Calculated properties

Within HSE06@PBE, h-boron nitride (+0.5% isotropic strain within the (0001) plane) is found to have a calculated lowest direct bandgap of 4.774 eV. When BN (hexagonal (layered), P63/mmc) is measured, the smallest direct gap is 6.42 eV (film, 300 K, photocurrent excitation spectroscopy).

Within revPBE, Hf3Si3N8 (P-6) is found to have a calculated lowest direct bandgap of 2.361 eV.

Within HSE06+D3(BJ), monoclinic O5 Sb1 Ta1 (Pm) is found to have a calculated lowest direct bandgap of 3.711 eV.

Within PBE+U+D3, monoclinic Al1 Cu2 In1 O4 (C2/m) (+0.5% isotropic strain within the (010) plane) is found to have a calculated lowest direct bandgap of 1.400 eV.